Simulation summary

LaNiO3 [Pm-3m]
functional: r2SCAN+U
log moment slope with log volume: 1.32
hydrostatic bulk modulus: 192 GPa
experiment: LaNiO3 (R-3c): bulk modulus 188 GPa (powder, room-temperature measurement)

Tl2Cu3Br8 [C2/m]
functional: r2SCAN+U+rVV10
field gradient Vzz (Tl): -16.8 ×10²¹ V/m²
field gradient's asymmetry (Tl): 0.17

RbSmCdSe3 [Cmcm]
functional: r2SCAN+rVV10 shifted to the HSE06 gap
refractive index at long wavelengths: 2.34
electronic permittivity: 5.46
refractive index at 589 nm: 2.49
birefringence at long wavelengths: 0.115
birefringence at 589 nm: 0.148
Abbe number: 10

Pb4P6N12S [I-43m]
functional: r²SCAN
nearest neighbours (P–N): 1.63 Å
nearest neighbours (Pb–N): 2.55 Å
nearest neighbours (Pb–S): 2.79 Å